DFT results

MoTiAl2 in P4/mmm, #123 by HSE06 → theoretical band gap 0.0 eV
rock-salt HfC in Fm-3m by r2SCAN+SOC → theoretical band gap 0.0 eV
ordered SnPbSTe0.5Se0.5 in Pm, #6, +1.2% axial strain in the [100] direction by DD-RSH-CAM → theoretical minimum direct band gap 1.252 eV
wurtzite CdTe in P63mc, +1% uniaxial strain along [0001] by sX-LDA → theoretical minimum direct band gap 1.313 eV, elastic strain energy 0.416 meV per atom, σ_uniaxial (tensile > 0) 0.562 GPa; vs measured: CdTe (P63mc): band gap = 1.47 eV (film, UV-Vis absorption)
SrMgCu2Ge2 in P-3m1, #164 by PBEsol+SOC (remark: doubtful: it includes the strain energy of another functional's geometry) → ΔHf -0.4 eV atom⁻¹
chalcopyrite AgInTe2, +2.25% axial strain in the [110] direction by PET-MAD-S 1.6 (machine-learned potential) → elastic strain energy 2.123 meV per atom, σ_uniaxial (tensile > 0) 0.888 GPa
CaAl2Se4 in I-42m, #121 by PBEsol (remark: without LO-TO splitting) → top zone-centre optical mode 415 cm^-1
ordered Pd2Ge0.5Si0.5 in P4/mmm, #123 by HISS → mean atomic volume 16 Å³ per atom